First-principles data

Task: estimate the HSE06 hybrid DFT result for tetragonal YbScRh$_{2}$Te$_{2}$ (No. 115) (-1% biaxial strain in the (001) plane) (remark: 4f levels left out).
Answer: theoretical bandgap 0.00 eV

Q: What does r2SCAN+SOC give for Sr3LiPd3 (Cmcm)?
A: The theoretical bandgap is 0.00 eV.

Q: What does DFT (PBEsol) give for HfTiNi2Si2 (R3m) (-0.5% biaxial strain in the (0001) plane)?
A: The theoretical bandgap is 0.70 eV.

Q: What does HSE06 hybrid DFT give for cubic Cr$_{2}$AgS$_{4}$ (No. 227) (spins up-up-down-down)?
A: The theoretical bandgap is 0.00 eV.

Task: estimate the DFT (PBEsol) result for Sc2AuIn (P4/mmm).
Answer: theoretical bandgap 0.00 eV

Task: estimate the DFT (PBEsol) result for orthorhombic La$_{2}$Fe$_{2}$CoPtB$_{4}$ (No. 21) (+1.5% uniaxial strain along [001]).
Answer: theoretical bandgap 0.00 eV

Q: What does optB88-vdW give for monoclinic WInOBr$_{4}$ (No. 12)?
A: The theoretical bandgap is 0.00 eV.

Task: estimate the HSE06 hybrid DFT result for trigonal In$_{6}$P$_{3}$NSb$_{2}$ (No. 156).
Answer: theoretical bandgap 0.00 eV

Task: estimate the r2SCAN meta-GGA result for hexagonal Na$_{3}$LiGa$_{4}$C$_{4}$ (No. 187).
Answer: theoretical bandgap 0.28 eV

Q: What does vdW-DF3-opt1 give for hexagonal LaCuGe (No. 187) (+0.75% biaxial strain in the (0001) plane)?
A: The theoretical bandgap is 0.00 eV.

Task: estimate the LAK result for trigonal PbZn$_{7}$O$_{8}$ (No. 156).
Answer: theoretical bandgap 1.82 eV

Q: What does r2SCANh give for trigonal Mg$_{4}$Zn$_{2}$S$_{3}$Te$_{3}$ (No. 156)?
A: The theoretical bandgap is 2.47 eV.

Task: estimate the HSE06 hybrid DFT result for PtCd8 (I4/mmm).
Answer: theoretical bandgap 0.00 eV

Task: estimate the HSE06 hybrid DFT result for SrCaSn2O6 (P4/mmm) (remark: doubtful: two programs disagree under PBEsol).
Answer: theoretical bandgap 3.36 eV

Task: estimate the HSE06 hybrid DFT result for orthorhombic antiperovskite Ca$_{3}$SiO (No. 62) (at 3 GPa).
Answer: theoretical bandgap 0.54 eV
Measurements on Ca3SiO (Pnma) at ambient pressure find a band gap of 0.87 eV (powder, diffuse reflectance).

Q: What does r2SCAN+D3(BJ) give for WS2 (P-6m2) (at 4.5 GPa)?
A: The theoretical bandgap is 1.18 eV.
In the lab, WS2 (P-6m2) shows an optical gap of 2.0 eV (film, 1 layer, photoluminescence).

Q: What does HSE06 hybrid DFT give for orthorhombic Al$_{3}$B$_{4}$N$_{4}$P$_{3}$ (No. 44)?
A: The theoretical bandgap is 0.00 eV.

Task: estimate the HSE06 hybrid DFT result for tetragonal RbZnBi (No. 129) (on the lattice of KZnBi).
Answer: theoretical bandgap 0.00 eV

Task: estimate the DSH result for K2NiF4-type distrontium titanate (+4.5% shear strain between [110] and [001]).
Answer: theoretical bandgap 4.72 eV
Experiment gives unstrained Sr2TiO4 (I4/mmm) a band gap of 3.5 eV (powder, UV-Vis against BaSO4).

Task: estimate the GW (G0W0@HSE06) result for SiCl4 (I-43m).
Answer: theoretical bandgap 9.59 eV

Q: What does LDA+SOC give for triclinic VN$_{4}$ (No. 2) (remark: not the ground state)?
A: The theoretical bandgap is 0.00 eV.

Task: estimate the M08-HX result for tetragonal lithium hexafluorotitanate (Li$_{2}$TiF$_{6}$) (No. 136) (at 9 GPa).
Answer: theoretical bandgap 10.86 eV

Q: What does HSE06 hybrid DFT give for tetragonal Sc$_{2}$CoSn (No. 123)?
A: The theoretical bandgap is 0.00 eV.

Task: estimate the HSE06 hybrid DFT result for trigonal Rb$_{3}$Cs$_{3}$Cd$_{6}$AsP$_{5}$ (No. 157) (-2.25% uniaxial strain along [1-100], other dimensions held).
Answer: theoretical bandgap 0.84 eV

Task: estimate the LAK result for triclinic C$_{10}$H$_{10}$Cl$_{2}$CdN$_{6}$O$_{2}$ (No. 2).
Answer: theoretical bandgap 3.00 eV

Q: What does GW (G0W0@r2SCAN) give for triclinic C$_{5}$H$_{4}$P$_{2}$O$_{3}$Se$_{2}$ (No. 2) (at 2 GPa)?
A: The theoretical bandgap is 3.14 eV.

Task: estimate the HSE12s result for monoclinic FeCo$_{3}$Si$_{2}$ (No. 12) (at 10 GPa).
Answer: theoretical bandgap 0.00 eV

Q: What does rev-vdW-DF2 give for WVS4 (R3m)?
A: The theoretical bandgap is 0.00 eV.

Task: estimate the HSE06 hybrid DFT result for monoclinic BeCd$_{2}$SSe$_{2}$ (No. 8).
Answer: theoretical bandgap 2.25 eV

Task: estimate the HSE06 hybrid DFT result for Ag2Cd2InGa (Pm) (+3.6% biaxial strain in the (001) plane) (remark: doubtful: it relaxed to a cell whose proportions differ from the given one's by over 8%).
Answer: theoretical bandgap 0.00 eV

Q: What does SCAN0 give for tetragonal Ca$_{3}$In$_{2}$O$_{5}$Se (No. 123)?
A: The theoretical bandgap is 3.00 eV.

Task: estimate the DFT-LDA result for VCo2Pb (Fm-3m).
Answer: theoretical bandgap 0.00 eV